CaZn11 (I41/amd): theory against experiment

Lattice constant a
- calculated, r²SCAN: 10.5 Å
- experiment: 10.699 Å (quoted from Pearson's crystal database)

Lattice constant c
- calculated, r²SCAN: 6.738 Å
- experiment: 6.83 Å (quoted from Pearson's crystal database)